Crystal  Space group  System  Method  Volume per atom [Å³ per atom]  lab value
F6K3Zn  P-1  (001)-plane biaxial strain: -3%  r2SCAN+D3(BJ)  15.7  -
BiNaO2  C2/c  -  LDA  14.4  volume = 15.60 Å³/atom (diffraction)